When BiMnNa in P4/nmm, #129 is calculated with PBEsol, the directional harmonic mean hole mass ⟨1/mh*⟩⁻¹ is 0.255 m0 and the largest on-site spin moment is 4.053 Bohr magnetons. When it is measured, the ordered moment is 4.58 μB (PbFCl type, for Mn, extrapolated to 0 K).

We ran rVV10 on C14H8Fe2N6O4S4 in P-1 (remark: doubtful) and found that its directional harmonic mean hole mass ⟨1/mh*⟩⁻¹ is 3.405 m0.

We ran revTPSS on Ga2InSc2N5 in R3m, #160 and found that its directional harmonic mean hole mass ⟨1/mh*⟩⁻¹ is 0.480 m0.

We ran r2SCAN+rVV10 on Cu2MgF12 in P-4m2, #115 (under 2 GPa pressure) and found that its directional harmonic mean hole mass ⟨1/mh*⟩⁻¹ is 1.744 m0.

We ran LDA on InTlB2O6 in R-3, #148 (biaxially strained by -3% in the (11-20) plane, cell otherwise fixed) and found that its directional harmonic mean hole mass ⟨1/mh*⟩⁻¹ is 1.261 m0, its ΔE vs. the undeformed cell is 23.15 meV atom⁻¹ and its half-trace of the in-plane stress tensor (compression negative) is -12.32 GPa.

We ran GFN1-xTB (tight binding) on Ge-III (biaxially strained by +1% in the (001) plane, cell otherwise fixed) and found that its directional harmonic mean hole mass ⟨1/mh*⟩⁻¹ is 0.200 m0, its ΔE vs. the undeformed cell is 2.296 meV atom⁻¹ and its half-trace of the in-plane stress tensor (compression negative) is 1.594 GPa. When unstrained Ge (Fd-3m) is measured, the hole mass is 0.28 m_e (298 K).

We ran r2SCAN on cubic PbCsBr3 and found that its directional harmonic mean hole mass ⟨1/mh*⟩⁻¹ is 0.178 m0. Experiment gives PbCsBr3 (Pnma) a hole mass of 0.24 m_e (single crystal, angle-resolved photoelectron spectroscopy).

When Tl3SeO4F in I4/mcm (+2.4% uniaxial strain along [001], other dimensions held) is calculated with r2SCAN, the directional harmonic mean hole mass ⟨1/mh*⟩⁻¹ is 0.881 m0, the ΔE vs. the undeformed cell is 1.143 meV atom⁻¹ and the stress along the uniaxial loading direction (positive for tension) is 1.182 GPa.